Computed values

| compound | symmetry | case | method | elastic Debye temperature θD [K] | measured |
|---|---|---|---|---|---|
| tetragonal ZnSr2N2 | I4/mmm, No. 139 | - | PET-OMAD-S (machine-learned potential) | 347.6 | - |
| ScSe | P63/mmc | - | r2SCAN | 390.9 | - |
| trigonal BAlP2 | P3m1, No. 156 | - | PBEsol | 687.6 | - |
| NiAgRu2 | I4/mmm | - | PBEsol | 376.4 | - |
| β-Mg2Si | - | -2.4% (001) biaxial strain | PBEsol | 590.1 | unstrained Mg2Si (Fm-3m): Debye temperature 450 K |
| SnSi3 | P-4m2 | -0.75% biaxial strain in the (001) plane | PBEsol | 410.4 | - |
| tetragonal AlRuTi2 | P4/mmm, No. 123 | - | r2SCAN | 428.8 | - |
| HfTiCN | P4/mmm | - | PBEsol | 676.2 | - |
| tetragonal Al2RuCo | P4/mmm, No. 123 | 1/1 superlattice | r2SCAN | 599.2 | - |
| tetragonal AlIrTi | I4mm, No. 107 | - | PBEsol | 383.7 | - |
| trigonal HgBeS2 | P3m1, No. 156 | - | PBEsol | 277.1 | - |
| tetragonal ZrVCSi | P4/mmm, No. 123 | - | PBEsol | 556.4 | - |
| trigonal Bi2Mg2Ca | P-3m1, No. 164 | at 4 gigapascals | PBEsol | 236.4 | - |
| wurtzite InN | P63mc, No. 186 | +1.5% (0001) biaxial strain | PBEsol | 375.6 | unstrained InN (wurtzite, P63mc): Debye temperature 660 K (calorimetric, calorimetry) |
| tetragonal Rh2IrTa | P4/mmm, No. 123 | - | PBEsol | 455.3 | - |
| gamma-AlTi | - | at 2 gigapascals | PBEsol | 567.0 | - |
| tetragonal Ga3P2As | I-4m2, No. 119 | - | PBEsol | 394.4 | - |
| trigonal HfSiC2 | P3m1, No. 156 | - | PBEsol | 414.1 | - |
| D022 VAl3 | I4/mmm | - | PBEsol | 707.6 | - |
| hexagonal Ti | P6/mmm, No. 191 | - | PBEsol | 473.3 | Ti (P63/mmc): Debye temperature 420 K (compiled low-temperature limit) |
| rhombohedral BiAgS2 | R-3m, No. 166 | - | PBEsol | 202.6 | - |
| trigonal AlCuNi | P3m1, No. 156 | - | PBEsol | 427.9 | - |
| trigonal AlBNP | P3m1, No. 156 | - | PBEsol | 905.5 | - |
| otavite (CdCO3) | - | - | PBEsol | 393.3 | - |